DFT-HSE06 predicts that the europium silicide Eu2Si in Pnma, orthorhombic has a calculated band gap of 0.00 eV.

DFT-HSE06 predicts that Rb2CdP2Se6 in P21/c has a calculated band gap of 2.84 eV. Experiment gives it an optical gap of 2.66 eV (monoclinic, single crystal, single-crystal transmission).

DFT-HSE06 predicts that the hafnium platinum germanide HfPtGe in Pnma, orthorhombic has a calculated band gap of 0.00 eV.

DFT-HSE06 predicts that the potassium nickel protactinium sulfide KNiPaS3 in Cmcm, orthorhombic has a calculated band gap of 1.54 eV.

r2SCAN+rVV10 predicts that RbLaTeBr2 in Cmcm, orthorhombic has a calculated band gap of 1.48 eV.

DFT-HSE06 gives the tungsten telluride WTe2 in P-6m2, hexagonal a calculated band gap of 1.45 eV. Measurements on WTe2 (1T' monolayer, Pmn21) find a band gap of 0.06 eV (monolayer, film, ARPES).

DFT-HSE06 predicts that the rubidium silver fluoride Rb2AgF5 in P4/mmm, tetragonal has a calculated band gap of 2.17 eV.

DFT-HSE06 predicts that the indium zirconium tantalum oxide InZrTaO6 in P-31c, trigonal has a calculated band gap of 4.53 eV.

DFT-HSE06 gives CaFeTa2N4 in Cmcm a calculated band gap of 0.00 eV.

DFT-HSE06 predicts that the calcium bismuth oxide CaBi2O4 in C2/m, monoclinic has a calculated band gap of 2.87 eV.

DFT-HSE06 predicts that NaBaSeF in P4/nmm, tetragonal has a calculated band gap of 3.85 eV.

r2SCAN+rVV10 predicts that PtS6Br2 in P-1, triclinic has a calculated band gap of 1.56 eV.

DFT-HSE06 gives pyrochlore Nd2Ir2O7 (remark: 4f levels left out) a calculated band gap of 0.00 eV. In experiments on it, the band gap is 0.04 eV (pyrochlore, 5 K, optical conductivity).

DFT-HSE06 gives CuAlP2S6 in R3 a calculated band gap of 3.23 eV.

DFT-HSE06 gives the rhodium zinc antimonide Rh3Zn3Sb in R-3m, rhombohedral a calculated band gap of 0.00 eV.

DFT-HSE06 gives the rubidium cadmium scandium bromide RbCd2ScBr8 in C2/m, monoclinic a calculated band gap of 3.58 eV.

DFT-r2SCAN predicts that the strontium platinum germanide Sr3Pt4Ge4 in Immm, orthorhombic has a calculated band gap of 0.00 eV.

DFT-HSE06 predicts that Ac2NpO6 in Pnnm has a calculated band gap of 4.06 eV.

GW (G0W0@r2SCAN) gives Mg4HgS5 in R3m a calculated band gap of 2.69 eV.

DFT-r2SCAN gives intermetallic Zr2Cu in C2/m, monoclinic a calculated band gap of 0.00 eV. Measurements on Zr2Cu (I4/mmm) find a band gap of 0 eV (a metal, no gap).

DFT-HSE06 predicts that the gallium vanadium iodide Ga2VI8 in C2/m, monoclinic has a calculated band gap of 2.48 eV.

DFT-HSE06 predicts that Ba3OSe2 in C2/c, monoclinic has a calculated band gap of 3.56 eV.

DFT-r2SCAN gives intermetallic Ca4PdCu3 in Pmm2, orthorhombic a calculated band gap of 0.00 eV.

DFT-r2SCAN predicts that the barium silver germanide Ba3Ag2Ge2 in C2/m, monoclinic has a calculated band gap of 0.00 eV.